compound; space group; system; lab value; theory; remark; result
Cs2CdGe3S8; P212121; -; volume = 28.32 Å³/atom (293 K, diffraction); r2SCAN meta-GGA; -; volume 30 Å³ per atom
tetragonal BaTiO3; P4mm, #99; -; a = 3.99, c = 4.03 Å (tetragonal perovskite, 298 K, diffraction); revPBE+D3; -; "lattice constant a 3.975 Å; lattice constant c 4.094 Å"
hexagonal Ti5Si3; -; -; formation enthalpy = -579.8 kJ/mol (298 K); BEEF-vdW; -; formation energy -0.8 eV per atom
Ba3P3O10Cl; Pca21; on the r2SCAN structure; -; r2SCANh; -; calculated least direct gap 6.86 eV
monoclinic B2S3; P21/c; -; volume = 20.04 Å³/atom (diffraction); revPBE+D3; -; volume 18 Å³ per atom
α-CaF2; -; -; highest zone-centre phonon = 320 cm⁻¹ (fluorite, Raman spectroscopy); BLYP; without LO-TO splitting; highest zone-center phonon frequency 303 cm⁻¹
Al1 Nb1 O6 Sr2; Fm-3m, #225; -; a = 7.779 Å (295 K, X-ray powder diffraction); r2SCAN+D4; -; lattice constant a 7.772 Å
O6 Rb1 Sc1 Se2; P6_3mc, #186; on the r2SCAN structure; optical gap = 4.9 eV (298 K, UV-vis diffuse reflectance); QSGW with the vertex; -; calculated least direct gap 8.20 eV
Pd2Si; P-62m; -; formation enthalpy = -240.2 kJ/mol; optB88-vdW; -; formation energy -0.6 eV per atom
mullite-type Bi2Ga4O9; -; -; band gap = 2.75 eV (powder); HSEsol; -; calculated least direct gap 4.25 eV
Bi2Fe4O9; Pbam; -; -; DFT-LDA; in its own antiferromagnetic order; net magnetic moment 0.0 μB per atom
Mg2 Si1; Fm-3m, #225; -; volume = 21.34 Å³/atom (diffraction); optB86b-vdW; -; volume 21 Å³ per atom
Ta2AlC MAX phase; P6_3/mmc, #194; -; a = 3.07, c = 13.8 Å (MAX phase); optB88-vdW; -; "lattice constant a 3.097 Å; lattice constant c 13.906 Å"
Ba4 O10 Ru3; Cmce, #64; -; -; vdW-DF-cx; -; volume 14 Å³ per atom
Bi4 Pb7 Se13; C2/m, #12; on the r2SCAN+rVV10 structure; band gap = 0.29 eV (monoclinic); HISS; -; calculated band gap 1.1 eV
cassiterite (SnO2); -; -; formation enthalpy = -138.8 kcal/mol (rutile); vdW-DF2; -; formation energy -1.7 eV per atom